| compound | symmetry | case | observed | theory | remark | atomic volume [Å3/atom] |
|---|---|---|---|---|---|---|
| CaMgRh2N2 | P4/mmm | - | - | MS-PBEl | - | 14.7 |
| SrCr2C2 | I4/mmm | +1% biaxial strain in the (001) plane | - | r2SCAN | - | 14.7 |
| ordered ZnS0.5Te0.5 | #122 | - | - | r2SCAN | - | 23.7 |
| In4SnO8 (indium tin oxide) | #12 | - | - | SG4 | - | 14.0 |
| Rb2KAu3Bi2 intermetallic | #166 | - | - | HSE12s | - | 34.8 |
| Ti6O (titanium oxide) | #162 | -1% uniaxial strain along [11-20] | unstrained Ti6O (P-31m): volume 15.43 Å³/atom (diffraction) | GFN1-xTB (tight binding) | - | 15.8 |
| Eu2Pd3 intermetallic | #71 | - | - | HSE06 | - | 23.0 |
| NaLiS (sodium lithium sulfide) | #131 | - | - | HSE06 | - | 19.7 |
| ordered Cd0.25Hg0.75Te | #121 | - | - | LDA | - | 33.8 |
| Mg2CoPtCu4 | I4/mmm | - | - | r2SCAN | not the ground state | 13.3 |
| GaNbO4 (gallium niobium oxide) | #18 | - | GaNbO4 (C2): volume 12.59 Å³/atom (diffraction) | MS1 | - | 11.0 |
| BaCuSi | P-6m2 | - | - | HSE12 | - | 25.5 |
| TaTiNb4Si4 (tantalum titanium niobium silicide) | #83 | -0.5% biaxial strain in the (001) plane | - | r2SCAN | - | 15.6 |
| brownmillerite-type In2Sr2O5 | - | +2% uniaxial strain along [001] | unstrained In2Sr2O5 (Ima2): volume 15.46 Å³/atom (diffraction) | PET-OMAD-S (machine-learned potential) | - | 15.6 |
| GeO | #198 | - | - | HSE06 | - | 14.4 |
| ScHfZr3 intermetallic | #8 | +2.4% biaxial strain in the (001) plane | - | optB86b-vdW | - | 23.0 |
| rutile HfO2 | P42/mnm | - | HfO2 (P21/c): volume 11.53 Å³/atom (diffraction) | TM | - | 12.5 |
| V4Ti4C3N | #107 | - | - | HISS | - | 11.1 |
| ZrV2Mo3 intermetallic | #10 | - | - | r2SCAN | - | 15.7 |
| Ga2Al2SrBaO8 | #147 | +1% biaxial strain in the (0001) plane | - | r²SCAN+SOC | - | 14.2 |
| Ta4Ti4SeS3 | #107 | - | - | r²SCAN+D3(BJ) | - | 17.0 |
| Ba2AlSi (barium aluminum silicide) | #38 | - | - | SevenNet-0 (machine-learned potential) | - | 34.8 |
| HfTaInAl intermetallic | #99 | - | - | TM | - | 18.6 |
| AgCuBi2Se4 | I-4 | at 4 GPa | - | PBEsol | - | 27.0 |
| Sn4PbSi3 | R3m | - | - | HISS | - | 29.1 |
| TaAl5 | Amm2 | - | - | HSE06 | - | 16.3 |
| CdCN2 | #166 | -1% biaxial strain in the (0001) plane | unstrained CdCN2 (R-3m): volume 13.10 Å³/atom (diffraction) | r²SCAN+D3(BJ)-ATM | - | 12.9 |
| Ni5Al3 intermetallic | #65 | +3% biaxial strain in the (010) plane | - | HSE06 | - | 11.6 |
| NbAl intermetallic | #65 | - | - | PBEsol | - | 16.4 |
| CaAg2Ga3 | P6/mmm | - | - | LDA | - | 18.1 |
| LaCuTe (lanthanum copper telluride) | #187 | - | - | PBEsol | - | 23.5 |
| NiAs-type AlAs | #194 | - | AlAs (F-43m): volume 22.67 Å³/atom (diffraction) | PBEsol | - | 18.1 |